Simulation summary

Formula	Space group	System	experiment	Theory	Remark	Result
WAs$_{2}$(10$\bar{1}$) slab	C2/m	top layer As, then As and W	-	r²SCAN	-	direction-averaged surface stress (tensile positive) 2.4 N/m
BeZnSn2As4	I-4	Al on Be's site, in the growth that favours it most	-	r2SCAN with HSE06 band edges	-	formation energy ΔE$_{f}$ with the Fermi level at the center of the bandgap 0.25 eV
GaRuO4	P21/c	(11-1) surface, ending in O over GaRuO2	-	r²SCAN	-	surface energy σ 1.05 J/m2
Ge	-	magnesium diffusing interstitially, q=+2	-	r²SCAN	-	migration barrier in all three dimensions 0.78 eV
Sn$_{5}$Se$_{7}$	C2/m	neutral tin-site vacancy, site 4i at 0.33 0 0.18, Sn-rich	-	r2SCAN+rVV10	-	defect formation energy without geometry optimisation 1.53 eV
Ti$_{3}$O	P$\bar{3}$1c	dilute Rh dopant	-	r²SCAN	it replaces Ti	dissolution enthalpy under solute-saturated conditions 2.11 eV; volume change 0.9 Å³ per solute atom
β-HgS	-	-	volume = 25.05 Å³/atom (diffraction)	r2SCAN+rVV10	-	atomic volume 25.6 Å³/atom
CaLaBiFeO$_{6}$	Pc	-	-	r²SCAN	-	d$_{NN}$(Fe–O) 2.00 Å; d$_{NN}$(Bi–O) 2.21 Å; d$_{NN}$(Ca–O) 2.36 Å; d$_{NN}$(La–O) 2.39 Å
Wadsley–Roth Nb$_{9}$O$_{21}$(PO$_{4}$)	I$\bar{4}$	oxygen interstitial	-	r2SCAN with HSE06 band edges	By its imaginary polar vibration the perfect crystal would distort at 0 K, and these numbers are for the undistorted form	ZPL (e⁻ capture at q = +1) 2.15 eV; lattice reorganization energy λ (e⁻ capture, initial q = +1) 1.75 eV
PbSnS3	Pnma	neutral Pb vacancy, Pb-rich	-	r2SCAN+rVV10	-	net magnetic moment change Δμ 0.0 μ_B
Ga$_{4}$SnSb$_{2}$Se	I$\bar{4}$2m	carbon replacing antimony, in the growth that favours it most	-	r2SCAN+rVV10 with HSE06 band edges	-	formation energy ΔE$_{f}$ with the Fermi level at the center of the bandgap 1.67 eV
alpha-AgGaO$_{2}$	R$\bar{3}$m	silver on the gallium site	-	HSE	-	(+1/0) level relative to the valence band maximum 0.06 eV; (+1/0) level's depth below the conduction band minimum 1.96 eV; (0/-1) level relative to the valence band maximum 1.24 eV; (0/-1) level's depth below the conduction band minimum 0.77 eV
AgMg2AlSe4	I-42m	Ag on Mg's site	-	r2SCAN+rVV10 with HSE06 band edges	-	(0/-1) level relative to the valence band maximum 1.00 eV; (0/-1) level's depth below the conduction band minimum 1.91 eV
Ba$_{2}$GeTe$_{2}$Se$_{2}$	P2$_{1}$/m	tellurium-site vacancy, site 2e at 0.61 0.25 0.91	-	DD-RSH-CAM	further charges may be stable	(+2/+1) level relative to the valence band maximum 0.21 eV; (+2/+1) level's depth below the conduction band minimum 1.72 eV; (+1/0) level relative to the valence band maximum 0.43 eV; (+1/0) level's depth below the conduction band minimum 1.50 eV
In2TeSe4	I4/m	As on Se's site, in the growth that favours it most	-	r2SCAN+rVV10 with HSE06 band edges	-	formation energy E$_{f}$ of the defect with charge +1 for a Fermi level at the top of the valence band 1.26 eV; formation energy E$_{f}$ of the defect with charge 0 for a Fermi level at the top of the valence band 1.63 eV; formation energy E$_{f}$ of the defect with charge -1 for a Fermi level at the top of the valence band 2.32 eV
matlockite-type BaClF	P4/nmm	(101) surface, ending in Cl over F	-	r²SCAN	-	E − E$_{VBM}$ of occupied surface states 0.39 eV; direction-averaged surface stress (tensile positive) 0.8 N/m
Ba5P2O2	Ima2	O vacancy, site 4a at 0 0 0.4	-	HSE	-	(+2/+1) level relative to the valence band maximum 0.52 eV; (+2/+1) level's depth below the conduction band minimum 1.35 eV; (+1/0) level relative to the valence band maximum 1.56 eV; (+1/0) level's depth below the conduction band minimum 0.31 eV; (0/-1) level relative to the valence band maximum 1.76 eV; (0/-1) level's depth below the conduction band minimum 0.10 eV
OsTe2	Pnnm	O on Te's site	-	r2SCAN with HSE06 band edges	further charges may be stable	(+2/0) level relative to the valence band maximum 0.03 eV; (+2/0) level's depth below the conduction band minimum 1.09 eV; (0/-1) level relative to the valence band maximum 0.94 eV; (0/-1) level's depth below the conduction band minimum 0.19 eV
Mg5SeS4	I4/mmm	Li on Mg's site, site 2a at 0 0 0	-	r2SCAN with HSE06 band edges	further charges may be stable	number of unpaired electrons in the 0 charge state 1; number of unpaired electrons in the -1 charge state 0.00
GaAl3O6	P-1	Mg on Ga's site	-	DD-RSH-CAM	further charges may be stable	300 K emission peak width (FWHM) for capture of a CBM electron by the 0 charge state 0.87 eV
MgInAlTe$_{4}$	I$\bar{4}$	chromium replacing magnesium	-	r2SCAN+rVV10 with HSE06 band edges	-	emission linewidth at 300 K for hole capture by the -1 charge state 0.21 eV
CuGaGeTe$_{4}$(001) slab	I$\bar{4}$	top layer Ga, then 2 Te and, on the other side, top layer 2 Te, then CuGe	-	r2SCAN+rVV10	-	avg. surface energy γ$_{s}$ 0.68 J/m2; isotropic part of the mean tensile surface stress 0.7 N/m
TlTbS$_{2}$(10$\bar{1}$10) slab	R$\bar{3}$m	top layer S, then TlTb	-	r2SCAN+rVV10	-	shift of the outer S atoms toward the vacuum, relative to the slab midplane -0.09 Å
NaNdO2	I41/amd	(001) surface, ending in O over NaNd, from the bulk band edges	-	HSE	4f levels left out	ionization energy 4.97 eV